* Cs3Cl2Br (Immm, No. 71): PET-MAD-S 1.6 (machine-learned potential) volume 45 Å³ per atom
* Li2SbNbO6 (R-3, No. 148), uniaxially strained by +1% along [11-20]: DFT (PBEsol) calculated smallest direct gap 3.280 eV
* InAlP2 (P-4m2, No. 115), uniaxially strained by -1% along [001]: GFN1-xTB (tight binding) energy relative to the unstrained cell 0.365 meV/atom, uniaxial stress, positive in tension -0.484 GPa
* beta-Si3N4, P = 1.5 GPa: HSE06@PBE calculated band gap 5.7 eV; vs expt.: Si3N4 (amorphous) at ambient pressure: band gap 5.0 eV (approximate value)
* HfSiO4 (I41/amd, No. 141): DFT (PBE) lattice constant a 6.646 Å, lattice constant c 6.014 Å, density 6.766 g/cm³, mean distance to the nearest neighbour 1.722 Å, shortest distance from O to its first shell of neighbours 1.638 Å, longest distance from O to its first shell of neighbours 1.638 Å; vs expt.: a = 6.571, c = 5.972 Å (zircon-type tetragonal, ceramic, 300 K, X-ray diffraction), density 7 g/cm³ (hafnon, zircon type)
* K3NbO8 (I-42m): r2SCAN meta-GGA density 3.119 g/cm³, mean distance to the nearest neighbour 1.831 Å, lattice constant a 6.815 Å, lattice constant c 7.752 Å, mean distance from the K site to its first shell of neighbours 2.916 Å; vs expt.: a = 6.79, c = 7.88 Å (K3CrO8 type)
* GeSSe (P3m1): r2SCAN+rVV10 (remark: doubtful) hole mass (harmonic mean over directions) 0.525 m_e
* Mo2S3Te (Imm2, No. 44), uniaxially strained by -0.8% along [100]: PBE+D3(BJ) longest distance from S to its first shell of neighbours 2.420 Å, mean transverse strain 0.150 %
* Zn2SeTe (R3m, No. 160), (0001) plane strained biaxially by +1%: DFT-LDA volume 25 Å³ per atom
* SnGe5S6 (Pm, No. 6): DFT (PBE) calculated band gap 0.1 eV
* CoNi3GeSi3 (Pm, No. 6): MACE-MPA-0 (machine-learned potential) volume 12 Å³ per atom
* InBNSb (P3m1, No. 156): PBE+D3(BJ) volume 17 Å³ per atom
* Al2AsSb (P-4m2, No. 115), +2% equibiaxial strain in (001), other strain components zero: HSE06 hybrid DFT calculated smallest direct gap 1.314 eV
* rock-salt VO (Fm-3m): SCAN (remark: not the ground state; doubtful) density of states within about 0.2 eV of the Fermi level 1.182 states/eV per atom, mean Fermi velocity 4.139 10⁵ m/s
* NbTa5IrPt (Pmm2): TPSS (remark: doubtful: it includes the strain energy of another functional's geometry) formation energy -0.4 eV per atom
* GaP (R-3m): MS2 formation energy -0.3 eV per atom; vs expt.: GaP (zincblende, F-43m): formation enthalpy -102.5 kJ/mol (300 K)
* In3GaS4, sheet, +1% biaxial strain in its plane: HSE03 (remark: doubtful) electron affinity 4.3 eV
* SiPBr (Ima2, No. 46), uniaxially strained by +3% along [001]: GW (G₀W₀@PBEsol) calculated smallest direct gap 2.216 eV
* Na2AlBZrO6 (R3m, No. 160): DFT (PBE) (remark: without LO-TO splitting) highest zone-center phonon 1117 cm⁻¹
* Ba2TiSnO6 (Fm-3m, No. 225): GW (G₀W₀@PBE) calculated band gap 4.7 eV
* GeTe (P63/mmc, No. 194): r2SCAN+rVV10 density of states within about 0.2 eV of the Fermi level 0.141 states/eV per atom, energy relative to the R3m structure 90.36 meV/atom
* Zr8O13 (R-3, No. 148): HSEsol calculated band gap 1.2 eV
* CoPd (P-6m2, No. 187): DFT (PBE) mean Fermi velocity 3.189 10⁵ m/s, spin polarisation near the Fermi level -75.46 %, largest spin moment on one atom 1.994 μB; vs expt.: CoPd (alloy, Fm-3m): ordered moment 2 μB (for Co, neutron diffuse scattering)
* ZrScInC (P-6m2), -3% biaxial strain in the (10-10) plane: r2SCAN meta-GGA volume 18 Å³ per atom
* BaSnO2 (R3m, No. 160): DFT-LDA (remark: doubtful: it includes the strain energy of another functional's geometry) formation energy -2.0 eV per atom
* SrCaMn2O6 (P4/mmm, No. 123): DFT (PBEsol) (remark: not the ground state) formation energy -2.3 eV per atom
* SnSi5 (P3m1), +2.4% biaxial strain in the (0001) plane, other dimensions held: GFN1-xTB (tight binding) (remark: without LO-TO splitting) highest zone-center phonon 443 cm⁻¹
* Ca2In2O5 (Ima2, No. 46): PBEsol+D3(BJ) formation energy -2.3 eV per atom
* SrAl2HfO6 (P-3m1, No. 164): DFT (PBE) calculated band gap 2.8 eV
* VReS4 (P-3m1): optB88-vdW density of states within about 0.4 eV of the Fermi level 0.687 states/eV per atom, spin polarisation near the Fermi level -6.58 %, largest spin moment on one atom 0.613 μB
* RuNiAl2 (P4/mmm, No. 123): r2SCAN meta-GGA density of states within about 0.2 eV of the Fermi level 0.331 states/eV per atom, mean Fermi velocity 5.520 10⁵ m/s
* HfGe2TiO8 (C2/m, No. 12), (010) plane strained biaxially by +2%: PET-OMat-S (machine-learned potential) volume 11 Å³ per atom